Calculations on the (110) surface of chalcopyrite CdSnAs2 [I-42d] (6.5 Å film) with GGA-PBEsol yield a surface energy of 0.57 J/m2.

With GGA-PBEsol, we obtain for Th$_4$O$_4$Se$_3$S [I4mm, #107] a mean electron effective mass of 0.46 m_e.

With HSE, we obtain for a 2D form of GeSb$_2$Se$_2$Te$_2$ [R3m, #160] (2 monolayers) (remark: doubtful) an ionization energy of 5.90 eV.

With SevenNet-l3i5 (machine-learned potential), we obtain for TlGaTe$_2$ [I4/mcm, #140] a formation energy of -0.39 eV/atom.

Calculations on $\mathrm{S_{Br}}$ in LiBr [I4/mmm, #139] (biaxial ε$_∥$ = +2% on (001), doping level 1/16) with GGA-PBE yield a substitution energy of 2.74 eV.

Calculations on a neutral Al-on-Se antisite in chalcopyrite CuAlSe2 [I-42d] (32-atom cell, from the pure elements) with SevenNet-l3i5 (machine-learned potential) yield a formation energy of 3.25 eV.

With GGA-PBE, we obtain for the (100) face of Ge$_5$Si [Imm2, #44] (hydrogen-terminated film, 6.1 Å thick) a distance between the film's outermost nuclei other than H of 3.973 Å and a shortest distance between two atoms other than H of 2.413 Å.

Calculations on the (10$\bar{1}$0) face of Ta$_2$NbN$_3$ [P$\bar{6}$2m, #189] (4.5 Å slab) with GGA-PBEsol yield a mean distance to the nearest neighbour of 2.003 Å, a distance between the film's outermost nuclei of 3.425 Å and a shortest distance between two atoms of 1.990 Å.

Calculations on ScTa3Re2 [Imm2] with RPBE (remark: doubtful: it includes the strain energy of another functional's geometry) yield a formation energy of -0.20 eV/atom.

Calculations on the (010) face of Nb$_2$WVO$_8$ [Cmm2, #35] (3.4 Å slab) with revPBE (remark: not the ground state) yield a net magnetic moment of 0.16 μB/atom.

Experiment gives Mo (Im-3m) a volume of 15.58 Å³/atom (diffraction). With GGA-PBE, we obtain for Mo [Im-3m] a volume of 15.8 Å³/atom.

With vdW-DF, we obtain for Cd6Te5Se [Cm] a formation energy of -0.49 eV/atom.

With GGA-PBE, we obtain for neutral $\mathrm{V_{Mn}}$ in spinel Sc$_2$MnSe$_4$ (relative to the pure elements, supercell of 28 atoms) a formation energy of 1.82 eV.

Calculations on In$_2$GaAs$_3$ [P3m1, #156] with LDA yield a volume of 25.6 Å³/atom.

With PET-OMat-S (machine-learned potential), we obtain for the (11$\bar{2}$0) face of ordered Ge$_{1.5}$Si$_{1.5}$C [P3m1, #156] (8.4 Å slab) a surface energy of 0.35 J/m2.

Calculations on LiMg$_2$Pt [R$\bar{3}$m, #166] (+2% biaxial strain in the (111) plane) with GGA-PBE yield a density of states within about 0.4 eV of the Fermi level of 0.357 states/eV per atom.